Simulation summary

crystal  symmetry  case  method  remark  volume [Å³ per atom]  lab value
titanium diselenide (TiSe2)  #227  -  PBEsol  -  21.1  TiSe2 (P-3m1): volume = 21.60 Å³/atom (diffraction)
HfZrCuAgSn4  Pmm2  1 + 1 superlattice  PET-OMat-S (machine-learned potential)  -  21.0  -
ruthenium monoboride (RuB)  #187  -  MS-PBEl  -  10.0  -
HfSnTe4  #156  1:1 superlattice  SOGGA  -  29.6  -
Ti3Si  Pmmn  -  AM05  -  15.1  -
InGaP2  #113  2:2 superlattice  MACE-MPA-0 (machine-learned potential)  -  24.9  -
Sc2HfZrN4  #123  1:1 superlattice  r²SCAN-L  -  11.6  -
PdPtIn3Ga  #67  1:1 superlattice  r2SCAN  -  20.9  -
VFe2Si  #216  -  PBEsol  doubtful  11.3  VFe2Si (Fm-3m): volume = 11.15 Å³/atom (diffraction)
SrMgPH  P-6m2  -  PET-OMat-S (machine-learned potential)  doubtful: the cell's symmetry or starting geometry may have kept it from a lower structure  18.7  -
Sr3Ca3Zn2  #47  1:1 superlattice  SevenNet-l3i5 (machine-learned potential)  -  39.1  -
PdAg4  Immm  -  r2SCAN  -  16.7  -
WCo  Pmma  -  PBEsol  -  12.7  -
BaHOCl  #186  -  PBEsol+D3(BJ)  -  20.5  -
Hf2IrPdSi2  #26  1:1 superlattice  PBEsol  -  15.6  -
rubidium tetrachloromanganate(II) (Rb2MnCl4)  #139  -  PBEsol  not the ground state  28.4  volume = 29.40 Å³/atom (diffraction)
CoPdMnNi  #166  2:2 superlattice  r2SCAN  doubtful  12.8  -
AgAuZnGeTe4  P2  2 + 2 superlattice  r2SCAN  -  30.2  -
BaPdRuGe2  I-4m2  -  rSCAN  -  21.7  -
GdScCu4  #51  1:1 superlattice  HSE06  -  17.2  -
V3Ru  Cmcm  -  r2SCAN  -  13.2  -
MoPt2-type WPt2  -  -  PBEsol  -  15.0  -
MnCoN2  #115  2:2 superlattice  SevenNet-0 (machine-learned potential)  -  9.7  -
Y2PdPb  #11  -  PBEsol  -  24.9  -
BaAg2Pd  #63  -  PET-OMAD-S (machine-learned potential)  -  24.1  -
BaSrGaNbO6  #166  2:2 superlattice  r2SCAN  -  12.7  -
CsRbC2N2  #6  1:1 superlattice  SevenNet-l3i5 (machine-learned potential)  -  24.4  -
HfZrCu2Sn4  #99  -  PET-OMat-S (machine-learned potential)  -  20.2  -
ZrTiAl6  #107  1:1 superlattice  PBEsol  -  16.3  -
BaSrO8  #10  1:1 superlattice  SevenNet-0 (machine-learned potential)  doubtful: it relaxed to a cell whose proportions differ from the given one's by over 8%  18.6  -
VAu2  C2/m  -  r2SCAN  -  16.1  VAu2 (Cmcm): volume = 15.93 Å³/atom (diffraction)
UPt4Sn  #216  -  PET-OMat-S (machine-learned potential)  -  18.6  -